Within HSE06, In3Sb2 (space group P-3m1) is found to have a formation energy per atom of 0.0 eV atom⁻¹. MgCdO2 (space group R-3m) was studied in HSE06, where its calculated E_g equals 2.9 eV. Within SevenNet-0 (machine-learned potential), CsLiO2Cl (space group Cm) is found to have a frequency of the lowest Γ-point optical mode (negative values denote imaginary frequencies) of 46.92 1/cm. Within LDA, In4S3SeTe2 (space group R3m) (on the lattice of Sb4S3SeTe2) is found to have a density of electronic states g(E) within roughly 0.2 eV on either side of the Fermi level of 0.185 states/eV per atom. boron nitride (space group Fmm2) (+4.5% shear strain between [001] and [100]) was studied in r2SCAN+rVV10, where its strain energy E_s equals 20.36 meV/atom and its stress in shear equals 16.26 GPa. Ni2AuCd (space group P4/mmm) was studied in HSE06, where its bulk elastic modulus equals 145 GPa. CoPt3Al4 (space group R3) was studied in r2SCAN+rVV10, where its mean atomic volume equals 14 Å³/atom. Within SevenNet-0 (machine-learned potential), ScW2Al4 (space group I4/mmm) is found to have a C44 of 29.13 GPa, a Poisson's ratio (Voigt–Reuss–Hill average) of 0.384, a longitudinal sound velocity v_l (polycrystalline) of 5.167 km/s, a transverse elastic wave velocity in the polycrystal of 2.239 km/s and a Debye temperature from elastic constants of 292.9 K. Within GFN1-xTB (tight binding), TiSi4C5 (space group I-4) is found to have a mean atomic volume of 11 Å³/atom. Within PET-OMAD-S (machine-learned potential), Cs2K3NaH4F2 (space group C2) (+1.5% biaxial strain in the (001) plane) is found to have a mean atomic volume of 23 Å³/atom. Au2AgIn2Sn (space group P-4m2) (-2.25% biaxial strain in the (001) plane) was studied in PET-OMAD-S (machine-learned potential), where its mean atomic volume equals 22 Å³/atom. In experiments on unstrained AgInTe2 (I-42d), the band gap is 0.96 eV. AgInTe2 (space group I-42d) (-0.8% biaxial strain in the (100) plane) was studied in M11, where its calculated E_g equals 5.0 eV. As measured, unstrained BaSbO3 (breathing-distorted cubic perovskite, Fm-3m) has a highest zone-centre phonon of 672 cm⁻¹ (powder, Raman scattering). BaSbO3 (space group C2/m) (on the lattice of BaBiO3) was studied in PBEsol (remark: without LO-TO splitting), where its highest optical phonon frequency at Γ equals 514 1/cm. Within PET-OMAD-S (machine-learned potential), Cd4BeSeTe4 (space group I-4m2) is found to have a Voigt–Reuss–Hill shear modulus of 16.59 GPa, a VRH-averaged elastic modulus E of 44.38 GPa, a C11 of 70.57 GPa, a C12 of 25.25 GPa, a C13 of 38.84 GPa and a C33 of 62.78 GPa. Within r2SCAN, CoAuP (space group P4/nmm) is found to have a density of electronic states g(E) within roughly 0.2 eV on either side of the Fermi level of 0.665 states/eV per atom. Within r2SCAN, CdPt2In (space group Pmm2) (remark: without LO-TO splitting) is found to have a highest optical phonon frequency at Γ of 171 1/cm.